{"compound": "CaPbSn₂O₆", "space_group": "P4/mmm", "method": "DFT (PBE)", "remark": "doubtful: it includes the strain energy of another functional's geometry", "formation energy [eV/atom]": -1.69}
{"compound": "LiFe₆Ga₄", "space_group": "R3̄m", "method": "DFT (PBE)", "remark": "doubtful: it includes the strain energy of another functional's geometry", "formation energy [eV/atom]": -0.14}
{"compound": "Ag3Sb", "space_group": "Pmm2", "measured": "formation enthalpy 0.841 kJ/mol (298.15 K, solid-state galvanic cell)", "method": "AM05", "formation energy [eV/atom]": 0.06}
{"compound": "Ge₂Sn₃O₁₀", "space_group": "Cmmm", "method": "MACE-MPA-0 (machine-learned potential)", "formation energy [eV/atom]": -1.78}
{"compound": "Ba₂SnTiO₆", "space_group": "Pmm2", "method": "r2SCAN meta-GGA", "formation energy [eV/atom]": -2.94}
{"compound": "HfN (hafnium(III) nitride)", "space_group": "P6₃/mmc", "measured": "HfN (cubic, Fm-3m): formation enthalpy -373.6 kJ/mol (298 K)", "method": "r2SCAN meta-GGA", "formation energy [eV/atom]": -1.97}
{"compound": "WMoS₆", "space_group": "P4mm", "method": "DFT (PBEsol)", "formation energy [eV/atom]": -0.06}
{"compound": "In₃P₂As", "space_group": "Cc", "method": "r2SCAN meta-GGA", "remark": "doubtful: it includes the strain energy of another functional's geometry", "formation energy [eV/atom]": -0.37}
{"compound": "Li7HfO6", "space_group": "R3", "method": "DFT (PBEsol)", "formation energy [eV/atom]": -2.16}
{"compound": "Sb₄GaAlAs₆", "space_group": "P3m1", "method": "r2SCAN meta-GGA", "remark": "doubtful: it relaxed to a cell whose proportions differ from the given one's by over 8%", "formation energy [eV/atom]": -0.05}
{"compound": "Au₂CuSn₃", "space_group": "P6₃/mmc", "method": "r2SCAN meta-GGA", "formation energy [eV/atom]": -0.11}
{"compound": "PdAuAgIn", "space_group": "F-43m", "method": "DFT (PBE)", "remark": "doubtful: it includes the strain energy of another functional's geometry", "formation energy [eV/atom]": -0.17}
{"compound": "InAl₄P₅", "space_group": "R3m", "method": "PET-OMAD-S (machine-learned potential)", "formation energy [eV/atom]": -0.48}
{"compound": "HfSnS₃Se", "space_group": "P3m1", "method": "PET-OMat-S+D3(BJ) (machine-learned potential)", "formation energy [eV/atom]": -1.03}
{"compound": "HfGeO₄ (hafnium germanate)", "space_group": "I4̄m2", "method": "DFT (PBE)", "remark": "doubtful: it includes the strain energy of another functional's geometry", "formation energy [eV/atom]": -2.46}
{"compound": "Ga₄Se₃S", "space_group": "P3m1", "method": "PBEsol+D3(BJ)", "remark": "doubtful: it includes the strain energy of another functional's geometry", "formation energy [eV/atom]": -0.56}
{"compound": "AuLiGa₂", "space_group": "Fm3̄m", "method": "MS2", "remark": "doubtful: it includes the strain energy of another functional's geometry", "formation energy [eV/atom]": -0.34}
{"compound": "perovskite caesium cadmium fluoride", "method": "DFT (PBEsol)", "formation energy [eV/atom]": -2.45}
{"compound": "La₅Sb₃", "space_group": "P6₃/mcm", "measured": "formation enthalpy -853.7 kJ/mol (300 K, direct-reaction isoperibol calorimetry)", "method": "RPBE", "remark": "doubtful: it includes the strain energy of another functional's geometry", "formation energy [eV/atom]": -1.00}
{"compound": "NaBiSe₂", "space_group": "Fd3̄m", "method": "PET-OMat-S (machine-learned potential)", "formation energy [eV/atom]": -0.73}
{"compound": "Pb₂Sn₃C₅", "space_group": "C2", "method": "DFT (PBE)", "formation energy [eV/atom]": 1.02}
{"compound": "Ti₂MnFe", "space_group": "P4/mmm", "method": "DFT (PBE)", "formation energy [eV/atom]": -0.35}
{"compound": "TlTaS₃", "space_group": "Pnma", "method": "DFT (PBE)", "formation energy [eV/atom]": -0.79}
{"compound": "ZrSi3O8", "space_group": "C2/m", "method": "SevenNet-l3i5+D3(BJ) (machine-learned potential)", "formation energy [eV/atom]": -2.74}